First-principles data

With DFT-LDA, we obtain for CaF2-type NiSi$_2$ (+4.5% shear strain between [001] and [110]) a calculated band gap E$_g$ of 0.0 eV.
In the lab, unstrained SZn (sphalerite, F-43m) shows a band gap of 3.6 eV (at Γ). With rev-vdW-DF2, we obtain for zincblende SZn (F-43m) (+1.6% biaxial strain in the (001) plane) a calculated band gap E$_g$ of 1.9 eV.
Calculations on HfMoSi$_4$ (P4/mmm) with GGA-PBE yield a calculated band gap E$_g$ of 0.0 eV.
As measured, FRb (Fm-3m) has a band gap of 10.3 eV. Calculations on B1 FRb with PBE0@PBE yield a calculated band gap E$_g$ of 8.6 eV.
With GGA-PBEsol, we obtain for InN$_3$Sc$_2$ (I4/mmm) a calculated band gap E$_g$ of 0.5 eV.
Calculations on C$_2$SiTa (P3m1) with r2SCAN meta-GGA yield a calculated band gap E$_g$ of 0.0 eV.
With GGA-PBEsol, we obtain for LuSnZn (F-43m) (on the lattice of LuAuSn) a calculated band gap E$_g$ of 0.0 eV.
Calculations on Na2Te (Fm-3m) (+0.8% uniaxial strain along [110]) with rev-vdW-DF2 yield a calculated band gap E$_g$ of 2.0 eV.
When unstrained CdTe (F-43m) is measured, the band gap is 1.49 eV (300 K). With B3LYP, we obtain for cubic CdTe (+3% biaxial strain in the (001) plane) a calculated band gap E$_g$ of 1.6 eV.
With AM05, we obtain for ScSe (Fm-3m) (on the lattice of ScS) a calculated band gap E$_g$ of 0.0 eV.
When unstrained AlCNb2 (P63/mmc) is measured, the band gap is 0 eV (a metal, no gap). Calculations on AlCNb$_2$ MAX phase (P6$_3$/mmc) (on the lattice of Nb2GaC) with GGA-PBEsol yield a calculated band gap E$_g$ of 0.0 eV.
With GW (G₀W₀@PBE), we obtain for K2S (Fm-3m) a calculated band gap E$_g$ of 4.1 eV.